Simulation summary

Task: estimate the PET-OMat-S+D3(BJ) (machine-learned potential) result for monoclinic Hg₃Zn₃Se₄Te₂ in Cm (under 2 GPa).
Answer: volume per atom 26.8 Å³ per atom

Q: What does PET-OMAD-S (machine-learned potential) give for cubic Nb₆RhPt in Pm-3?
A: The volume per atom is 16.8 Å³ per atom.

Task: estimate the SevenNet-l3i5 (machine-learned potential) result for Ca2N2S in C2/c.
Answer: volume per atom 17.6 Å³ per atom

Q: What does PET-OMat-S (machine-learned potential) give for Ti4Ru3Ag in Pmmm?
A: The volume per atom is 15.2 Å³ per atom.

Task: estimate the SevenNet-0 (machine-learned potential) result for monoclinic Hf₃MoGa₂ in P2/m (remark: doubtful: it relaxed to a cell whose proportions differ from the given one's by over 8%).
Answer: volume per atom 18.4 Å³ per atom

Q: What does r²SCAN+rVV10 give for Zr3CuZn2 in P4/mmm?
A: The volume per atom is 17.8 Å³ per atom.

Task: estimate the r²SCAN+rVV10+SOC result for monoclinic RbKCaSnO₄ in P2/m (biaxially strained by +1.5% in the (001) plane).
Answer: volume per atom 15.5 Å³ per atom

Task: estimate the r2SCAN result for cubic MgYPt₂ in Fm-3m.
Answer: volume per atom 18.7 Å³ per atom

Task: estimate the PBEsol result for rhombohedral CdTlP₃O₆ in R3.
Answer: volume per atom 16.9 Å³ per atom

Q: What does PBEsol give for orthorhombic In₃Al₂Sb₅ in Imm2?
A: The volume per atom is 32.3 Å³ per atom.

Q: What does PBEsol give for Hg4Se3Te in R3m?
A: The volume per atom is 30.2 Å³ per atom.

Q: What does optB88-vdW give for monoclinic RbAg₂AuS₂ in C2/m (biaxially strained by +1.6% in the (010) plane) (remark: doubtful: it relaxed to a cell whose proportions differ from the given one's by over 8%)?
A: The volume per atom is 28.1 Å³ per atom.

Task: estimate the HSE06 result for Ga5Al3P8 in R3m.
Answer: volume per atom 20.5 Å³ per atom

Task: estimate the AM05 result for C54 TiSi₂ (+1.2% strain applied along the [100] axis).
Answer: volume per atom 13.9 Å³ per atom
Measurements on unstrained TiSi2 (Fddd) find a volume of 14.14 Å³/atom (diffraction).

Q: What does PET-MAD-S 1.6 (machine-learned potential) give for rhombohedral Rb₄ZnSb₂ in R-3m?
A: The volume per atom is 47.5 Å³ per atom.

Q: What does GAM give for trigonal SrCd₂N₂ in P-3m1?
A: The volume per atom is 18.0 Å³ per atom.

Task: estimate the r2SCAN result for rhombohedral Ba₂AuP in R3m.
Answer: volume per atom 36.8 Å³ per atom

Task: estimate the PBEsol result for tetragonal Cd₄SeTe₃ in P4/mmm.
Answer: volume per atom 25.9 Å³ per atom

Task: estimate the r2SCAN result for rhombohedral Sr₂Zn₃Ge in R-3m.
Answer: volume per atom 22.0 Å³ per atom

Task: estimate the WC result for β-PtO₂ in Pnnm.
Answer: volume per atom 10.7 Å³ per atom

Q: What does PET-MAD-S 1.6 (machine-learned potential) give for Sn6S2SeTe3 in C2/m?
A: The volume per atom is 28.9 Å³ per atom.

Task: estimate the HSE06 result for Ta2W4Mo in R-3m (+1.6% uniaxial strain along [0001]).
Answer: volume per atom 16.4 Å³ per atom

Task: estimate the HSE06 result for trigonal Cd₃Hg₃S₂Se₄ in P-3m1.
Answer: volume per atom 22.4 Å³ per atom

Q: What does HISS give for tetragonal InSc₃Ag₂ in P4/mmm?
A: The volume per atom is 21.0 Å³ per atom.